Computed values

According to DFT (PBE), Sc2PbSi [Pmn21] has a volume of 22.1 Å³/atom.
Experimentally, Ti (Im-3m) at ambient pressure has a volume of 17.68 Å³/atom (298 K, diffraction). According to DFT (PBE), beta-Ti (under 10 GPa pressure) has a volume of 15.9 Å³/atom.
Experiment gives unstrained RbAu (Pm-3m) a volume of 34.41 Å³/atom (293 K, diffraction). At the DFT (PBE) level, RbAu [Pm-3m] (biaxially strained by -1.5% in the (001) plane) shows a volume of 36.3 Å³/atom.
In experiments on unstrained BaO2 (I4/mmm), the volume is 16.52 Å³/atom (diffraction). At the vdW-DF-cx level, CaC2-type BaO2 (biaxially strained by +2% in the (110) plane) shows a volume of 17.0 Å³/atom.
According to DFT (PBE), TiNbO4 [I-4m2] (biaxially strained by +2.4% in the (001) plane) has a volume of 12.7 Å³/atom.
At the MACE-MPA-0 (machine-learned potential) level, CoIr2NiSi4 [Pm] (at 12 GPa) (remark: doubtful: it relaxed to a cell whose proportions differ from the given one's by over 8%) shows a volume of 12.5 Å³/atom.
According to MACE-MPA-0 (machine-learned potential), Zr2TiPdSi4 [Pm] has a volume of 16.1 Å³/atom.
According to PET-OMat-S (machine-learned potential), Sc2InAlN4 [P3m1] has a volume of 13.9 Å³/atom.